Compound & Space group & System & Method & Volume [Å³ per atom] & lab value \\
\hline
Zn15OsO16 & P1 & - & DFT-r2SCAN & 12 & - \\
melilite-type Ba$_2$MnGe$_2$O$_7$ & - & - & DFT-r2SCAN & 17 & - \\
Pr7Ni8AlBi8 & F-43m & - & DFT-r2SCAN & 24 & - \\
ZrTe$_4$ & P2$_1$/m & - & DFT-r2SCAN & 36 & - \\
V$_2$Au$_4$C & P-3m1 & no spin & DFT-r2SCAN & 15 & - \\
SbS2 & C2/m & - & optB86b-vdW & 24 & - \\
Gd$_7$BiNb$_8$O$_{32}$ & C2 & - & DFT-r2SCAN & 13 & - \\
Ti$_3$CuO & Cmcm & - & DFT-PBEsol & 13 & - \\
CrGe$_3$S$_8$F$_{48}$ & C2/m & - & r²SCAN+rVV10 & 14 & - \\
Sc3InS6 & I41/amd & - & DFT-HSE06 & 23 & - \\
Ca2Zn3Ga & Cm & - & DFT-r2SCAN & 21 & - \\
GaSiO$_3$ & P4$_3$2$_1$2 & - & DFT-r2SCAN & 15 & - \\
Pr$_2$Ti$_2$O$_5$S$_2$ & I4/mmm & - & DFT-HSE06 & 16 & - \\
TaNi$_3$ & Pmmn & - & DFT-r2SCAN & 12 & volume 12.22 Å³/atom (diffraction) \\
La$_6$Ir$_3$Pd & P2$_1$/m & - & DFT-r2SCAN & 29 & - \\
K$_3$Zn$_2$F$_7$ & I4/mmm & - & DFT-r2SCAN & 14 & volume 14.60 Å³/atom (diffraction) \\
AgAlGeTe$_4$ & I-4 & - & DFT-r2SCAN & 32 & - \\
U$_2$RhGe$_2$ & C2/m & - & DFT-r2SCAN & 21 & - \\
CuBe$_{15}$O$_{16}$ & Cm & - & DFT-r2SCAN & 7 & - \\
Ge7RuF32 & I-43m & - & optB86b-vdW & 16 & - \\
K2TeO4 & Cmce & - & DFT-r2SCAN & 15 & K2TeO4 (Pnma): volume 18.52 Å³/atom (diffraction) \\
tetragonal TlSe & I4/mcm & - & DFT-r2SCAN & 29 & volume 28.02 Å³/atom (diffraction) \\
potassium chromite & P6$_3$/mmc & - & r²SCAN+rVV10 & 12 & KCrO2 (R-3m): volume 11.97 Å³/atom (diffraction) \\
BaHfN$_2$ & P4/nmm & - & DFT-HSE06 & 18 & - \\
double perovskite Ba$_2$ScNbO$_6$ & - & - & r²SCAN+rVV10 & 14 & - \\
Cs16AgCu15Se16 & C2/m & - & HSEsol & 33 & - \\
CaZn$_7$(O$_2$)$_8$ & R-3 & - & r²SCANh & 10 & - \\
Ca$_{10}$AlTi$_8$NbSi$_{10}$O$_{50}$ & P-1 & - & r²SCAN+U & 12 & - \\
Cu$_2$Ga$_2$Te$_3$Se & C2 & - & DFT-r2SCAN & 26 & - \\
monoclinic lithium carbonate & - & - & DFT-r2SCAN & 10 & volume 9.74 Å³/atom (diffraction) \\
HfRu$_3$B & Pm-3m & - & DFT-r2SCAN & 14 & - \\
antimony phosphate & P2$_1$/m & - & vdW-DF-cx & 13 & - \\